Computed values

r2SCAN run on CaF2-type PtAl₂, Mg atom occupying a Pt lattice site, 1 of 8 replaced finished: substitution energy = 4.2 eV
PBEsol run on Ag₂PdO₂(1 1 0) surface (space group C2/m, #12), 11.3 Å slab finished: electron affinity = 5.6 eV
r2SCAN run on Sc₃RhGa₃Si₂(101̄0) surface (space group P6̄2m, #189), 5.7 Å slab finished: theoretical band gap = 0.0 eV
r2SCAN run on TiV2WN2 (space group Imm2), (010) surface, 8.4 Å film finished: mean distance to the nearest neighbour = 1.993 Å, distance between the film's outermost nuclei = 6.766 Å, shortest distance between two atoms = 1.955 Å
rVV10 run on Li2UBr6 (space group P-31c), sheet, 1 layer (remark: not the ground state) finished: electron affinity = 5.2 eV
PET-MAD-S 1.6 (machine-learned potential) run on beta-Po, neutral interstitial C atom, 32-atom cell, chemical potentials of the pure elements finished: formation energy = 5.6 eV
r²SCAN+D3(BJ) run on AlSe (space group P63mc), sheet, 2 layers finished: mean distance to the nearest neighbour = 2.442 Å, height between the outermost atoms = 13.10 Å, mean spacing of the layers = 8.239 Å
optPBE-vdW run on V₄CoRh₅Pt₂ (space group C2/m, #12) finished: formation energy = -0.4 eV/atom
HSE06 run on tetragonal YNbO₄ (space group I4₁/a, #88) finished: volume = 12 Å³/atom; vs experimental value: YNbO4 (C2/c): volume = 12.22 Å³/atom (diffraction)
EAM (force field) run on Ta₄Pt (space group P1̄, #2) finished: shear modulus (Hill average) = 60.02 GPa, Young's modulus (Hill average) = 162.8 GPa, elastic constant C11 = 268.5 GPa, elastic constant C12 = 137.5 GPa, elastic constant C13 = 162.9 GPa, elastic constant C33 = 237.0 GPa
HSE06 run on YAgZrS₄ (space group Imma, #74), Bi atom occupying a S lattice site (next to 1 Ag, 2 Y and 1 Zr), 1 of 16 replaced (remark: doubtful: it includes the strain energy of another functional's geometry) finished: substitution energy = 4.1 eV
r2SCAN run on ZrTa₄C₅ (space group I4/mmm, #139) finished: density of states within about 0.2 eV of the Fermi level = 0.290 states/eV per atom
PET-OMat-S (machine-learned potential) run on Sc₂Rh₄ZnSn (space group R3̄m, #166) finished: elastic constant C44 = 62.66 GPa, Poisson's ratio (Hill average) = 0.300, longitudinal speed of sound in a polycrystal = 5.234 km/s, transverse speed of sound in a polycrystal = 2.795 km/s, elastic Debye temperature = 369.2 K
PBEsol run on BaAuGe (space group P2₁3, #198) finished: density of states within about 0.4 eV of the Fermi level = 0.480 states/eV per atom
HSE06 run on full-Heusler LiRhGa₂, neutral Li-site vacancy, 64-atom cell, chemical potentials of the pure elements (remark: doubtful: it includes the strain energy of another functional's geometry) finished: formation energy = 0.7 eV
r2SCAN run on Pt₃Ni₇ (space group Pmm2, #25) finished: lattice constant a = 2.636 Å, lattice constant b = 3.492 Å, lattice constant c = 13.23 Å, density = 13.58 g/cm³, mean distance to the nearest neighbour = 2.475 Å, shortest distance between two atoms = 2.390 Å
rVV10 run on SnSb3Te6 (space group Cm), sheet, 1 layer finished: cleavage energy = 0.5 J/m2
r2SCAN run on Sc₄Sb₄SeS₃ (space group I4mm, #107) finished: density = 5.257 g/cm³, mean distance to the nearest neighbour = 2.674 Å, lattice constant a = 5.670 Å, lattice constant c = 16.55 Å, mean distance from S to its 5 nearest neighbours = 2.828 Å, mean distance from Se to its 5 nearest neighbours = 2.847 Å
vdW-DF-cx run on Li₃AgPb₄Te₄F₄ (space group I4̄2m, #121) finished: theoretical band gap = 1.0 eV
r²SCAN+D4 run on NaSe (space group P6₃/mmc, #194), Sb atom occupying a Se lattice site, 1 of 16 replaced (remark: doubtful: it includes the strain energy of another functional's geometry) finished: substitution energy = 1.8 eV
optB88-vdW run on Ta₂Mo₃CrC₆ (space group P3m1, #156), neutral native C interstitial, 48-atom cell, chemical potentials of the pure elements (remark: doubtful: it includes the strain energy of another functional's geometry) finished: formation energy = 0.7 eV
PBEsol run on TiNiCo₂Al₁₀ (space group I4/mmm, #139) finished: formation energy = -0.3 eV/atom
HSE06 run on MgBe2Zn2S5 (space group R3m), Ga substituting for Zn (site 2 of 2), 1 in 6 finished: theoretical widest gap near the Fermi level = 2.667 eV, theoretical gap between filled and empty levels = 0.581 eV, net spin moment of the cell = 0.999 μB, largest spin moment on one atom = 0.301 μB
PBEsol run on delafossite LaCuO₂, Gd atom occupying a La lattice site, 1 of 13 replaced finished: substitution energy = 0.0 eV
v2-sregTM run on LaMn₂BSi₂ (space group P4/mmm, #123), neutral La-site vacancy, supercell size: 24 atoms finished: density of states within about 0.4 eV of the Fermi level = 0.455 states/eV per atom, spin polarisation near the Fermi level = -15.50 %, net spin moment of the cell = 7.662 μB, largest spin moment on one atom = 1.121 μB
r2SCAN run on wurtzite-stannite Cu2ZnGeS4 (space group Pmn21), Br substituting for S (site 2 of 3), 1 in 16 finished: substitution energy = 1.2 eV
HSE06+D3 run on GaSBr (space group Pmn2₁, #31), ultrathin sheet, 1-layer slab finished: theoretical band gap = 3.7 eV
r²SCAN+rVV10 run on BaOsF6 (space group R-3m) finished: net magnetic moment = 0.2 μB/atom
PBEsol run on ordered Si₀.₅Ge₀.₃₁₂₅Sn₀.₁₈₇₅ (space group P1, #1), neutral Si-site vacancy (site 3 of 8), supercell size: 32 atoms finished: density of states within about 0.4 eV of the Fermi level = 0.187 states/eV per atom
HSE06 run on CaZn₂AlSi(1 0 0) surface (space group I4̄m2, #119), 4.0 Å slab (remark: doubtful: it includes the strain energy of another functional's geometry) finished: surface energy = 0.9 J/m2
rVV10 run on Sn2Ge6Se7Te (space group Pm), neutral Te interstitial, 32-atom cell, from the pure elements finished: formation energy = 2.0 eV
r2SCAN run on Be₄ZnCd₃S₂Te₆ (space group Fmm2, #42) finished: mean electron effective mass = 0.22 m_e